Simulation summary

formula	symmetry	theory	result	lab value
MgCu2SiSe3S	Pmn21, #31	HSE	calculated direct gap E_g^dir 2.43 eV; calculated fundamental gap including spin–orbit effects 2.41 eV	-
CrNa2F4	P21/c, #14	r2SCAN+U	calculated direct gap E_g^dir 2.58 eV	-
GaLaOS2	Pbcm, #57	HSE	calculated direct gap E_g^dir 3.08 eV; calculated fundamental gap including spin–orbit effects 3.04 eV	band gap 3.0 eV (diffuse reflectance)
LuCaNaF6	Imm2, #44	HSEsol	calculated direct gap E_g^dir 9.04 eV; calculated fundamental gap including spin–orbit effects 8.94 eV; crystallographic density D_x 5.09 g/cm^3; decomposition energy (negative if stable) 15 meV atom⁻¹	-
beta′-Mg9Si5	-	r²SCAN	calculated direct gap E_g^dir 0.31 eV	-
AgSrO2	C2/m, #12	HSE	calculated direct gap E_g^dir 2.01 eV; calculated fundamental gap including spin–orbit effects 1.90 eV; crystallographic density D_x 6.10 g/cm^3; decomposition energy (negative if stable) 23 meV atom⁻¹	-
Ag4HgGe2S7	Cc	HSE	calculated direct gap E_g^dir 1.65 eV; calculated fundamental gap including spin–orbit effects 1.63 eV; crystallographic density D_x 5.15 g/cm^3; decomposition energy (negative if stable) 2 meV atom⁻¹	density 5.321 g/cm³ (monoclinic, calculated from X-ray cell)
Ca2GeO4	Pbam	HSE	calculated direct gap E_g^dir 4.75 eV; calculated fundamental gap including spin–orbit effects 4.62 eV; crystallographic density D_x 4.37 g/cm^3; decomposition energy (negative if stable) 159 meV atom⁻¹	Ca2GeO4 (α): density 3.62 g/cm³
CdSiP2	I-42d, #122	HSE	calculated direct gap E_g^dir 2.02 eV; calculated fundamental gap including spin–orbit effects 2.02 eV; crystallographic density D_x 3.96 g/cm^3; decomposition energy (negative if stable) -102 meV atom⁻¹	smallest direct gap 2.71 eV (300 K, reflectance spectra), band gap 2.3 eV (chalcopyrite), density 4 g/cm³ (chalcopyrite)
ZnAl2Te4	I-4	HSE06+D3	calculated direct gap E_g^dir 2.56 eV; calculated fundamental gap including spin–orbit effects 1.99 eV; crystallographic density D_x 5.15 g/cm^3; decomposition energy (negative if stable) -31 meV atom⁻¹	density 4.95 g/cm³ (defect chalcopyrite, structure uncertain)
CuLaTeS	P21/c, #14	r2SCANh	calculated direct gap E_g^dir 1.15 eV; calculated fundamental gap including spin–orbit effects 0.98 eV; crystallographic density D_x 6.33 g/cm^3; decomposition energy (negative if stable) -18 meV atom⁻¹	-
In4Ge2O9HF3	Pc, #7	HSE	calculated direct gap E_g^dir 3.98 eV	-
GaCdSbTe	R3m, #160	HSE	calculated direct gap E_g^dir 0.69 eV; calculated fundamental gap including spin–orbit effects 0.42 eV	-
SrLi4P2	R-3m, #166	HSE	calculated direct gap E_g^dir 2.50 eV; calculated fundamental gap including spin–orbit effects 1.63 eV	-
SnBeAsP	Cc, #9	HSE	calculated direct gap E_g^dir 1.55 eV; calculated fundamental gap including spin–orbit effects 1.33 eV	-
ordered Cd0.2Zn0.8Se0.8S0.2	Imm2, #44	HSE	calculated direct gap E_g^dir 2.36 eV	-